Simulation summary

r²SCAN run on In₆AlAs₆P (space group R3m, rhombohedral) finished: formation energy from the elements = -0.41 eV per atom
M06-SX run on Ra₂MgCaSe₄ (space group P2/m, monoclinic), on the lattice of Ba2MgCaSe4 finished: theoretical Eg (direct) = 2.661 eV
HSE06 run on WAl2 (space group Cmcm), at 3 GPa (remark: without LO-TO splitting) finished: highest Γ-point phonon frequency = 444 1/cm
r²SCAN run on Hg₃Ag (space group Cmmm, orthorhombic) (remark: without LO-TO splitting) finished: highest Γ-point phonon frequency = 122 1/cm
LDA run on Rb₂LiIrBr₆ (space group P3̄m1, trigonal) finished: average volume per atom = 27.0 A^3/atom
PBEsol run on Ba₂PbF₆ (space group Immm, orthorhombic), +0.8% biaxial strain in the (010) plane finished: elastic strain energy = 0.750 meV per atom, mean in-plane normal stress in the tension-positive convention = 0.809 GPa
PBEsol run on Mg3CdSe2Te2 (space group R3m) finished: average volume per atom = 30.0 A^3/atom
PET-MAD-S 1.6 (machine-learned potential) run on Th2NAsO (space group P3m1), +1% biaxial strain in the (0001) plane finished: average volume per atom = 20.0 A^3/atom
AM05 run on Sr2TiSnO6 (space group C2/m) finished: one-third of the trace of the high-frequency dielectric tensor = 4.925, orientationally averaged refractive index in the long-wavelength limit = 2.219
PBEsol run on GaScAl₃N₅ (space group P1, triclinic) finished: one-third of the trace of the high-frequency dielectric tensor = 5.498, orientationally averaged refractive index in the long-wavelength limit = 2.345
r²SCAN run on Ru2GaGe (space group Fm-3m) finished: average volume per atom = 13.5 A^3/atom
LDA run on InGa4P2Sb3 (space group R3m) finished: density of states N(E) averaged over approximately EF ± 0.2 eV = 0.036 states/eV per atom
r²SCAN run on Ga₂AlPAs₂ (space group I4̄m2, tetragonal), at 2 GPa finished: average volume per atom = 21.4 A^3/atom
LDA run on BaNiZnBr₆ (space group P312, trigonal) finished: total magnetic moment per atom = 0.22 μB per atom
r²SCAN run on Mg₃N₂ (magnesium nitride) (space group P6₃/mmc, hexagonal), -0.75% biaxial strain in the (0001) plane finished: lowest Γ-point phonon frequency excluding acoustic modes (imaginary reported as negative) = 142.5 1/cm
HSE06 run on Ti6Nb4CoPd (space group I4/mmm) finished: density of states N(E) averaged over approximately EF ± 0.4 eV = 1.034 states/eV per atom
PET-MAD-S 1.6 (machine-learned potential) run on InAl₃P₃Bi (space group P3m1, trigonal), at 1.5 GPa (remark: without LO-TO splitting) finished: highest Γ-point phonon frequency = 453 1/cm
LDA run on ZrTe₂ (zirconium ditelluride) (space group R3̄m, rhombohedral), +0.5% biaxial strain in the (0001) plane finished: density of states N(E) averaged over approximately EF ± 0.2 eV = 0.301 states/eV per atom, mean Fermi velocity ⟨vF⟩ = 4.439 10⁵ m/s, elastic strain energy = 0.423 meV per atom, mean in-plane normal stress in the tension-positive convention = 0.392 GPa
r²SCAN run on ScPtCoIn (space group F4̄3m, cubic) finished: average volume per atom = 16.6 A^3/atom
HSE12 run on Ca₂LaO₂ (space group R3̄m, rhombohedral) finished: theoretical electronic band gap = 0.00 eV
HSE06 run on Cs₂Na₂Mg₄As₃P (space group I4mm, tetragonal), at 8 GPa finished: theoretical Eg (direct) = 1.766 eV
PBEsol run on InGaBP3 (space group P63mc), -2% biaxial strain in the (0001) plane (remark: without LO-TO splitting) finished: highest Γ-point phonon frequency = 683 1/cm
vdW-DF-cx run on Rh3NiGa2 (space group P-3m1), +2.25% shear strain between [0001] and [11-20] finished: total magnetic moment per atom = 0.15 μB per atom
PBEsol run on Y₃ScS₈ (space group P1, triclinic) finished: bulk elastic modulus = 79 GPa
PET-OMat-S (machine-learned potential) run on B19 WIr, +1.6% biaxial strain in the (001) plane, other dimensions held finished: elastic strain energy = 17.90 meV per atom, mean in-plane normal stress in the tension-positive convention = 11.45 GPa
PET-OMAD-S (machine-learned potential) run on ZrTiPt₂Si₂ (space group P4̄m2, tetragonal), -1.5% biaxial strain in the (001) plane (remark: without LO-TO splitting) finished: highest Γ-point phonon frequency = 351 1/cm
r²SCAN+D4 run on CsRb₂SbF₆ (space group R3, rhombohedral) finished: formation energy from the elements = -2.80 eV per atom
HSE06 run on RhSn₂ (space group Fm3̄m, cubic), +2% biaxial strain in the (001) plane (remark: without LO-TO splitting) finished: highest Γ-point phonon frequency = 158 1/cm
PBEsol run on Tl₄IrO₄ (space group C2/m, monoclinic) (remark: without LO-TO splitting) finished: highest Γ-point phonon frequency = 651 1/cm
PBEsol+U run on HfNH (space group F4̄3m, cubic) finished: lowest Γ-point phonon frequency excluding acoustic modes (imaginary reported as negative) = 382.4 1/cm
DD-r²SCANH run on beta-gallium(II) sulfide (space group P6₃/mmc, hexagonal), +0.75% uniaxial strain along [0001] finished: theoretical electronic band gap = 2.81 eV; vs experimental value: unstrained GaS (P63/mmc): band gap = 2.5 eV
mBEEF run on cesium silver bismuth chloride double perovskite, -0.8% biaxial strain in the (001) plane finished: average volume per atom = 32.6 A^3/atom; vs experimental value: unstrained Cs2AgBiCl6 (Fm-3m): volume = 31.43 Å³/atom (293 K, diffraction)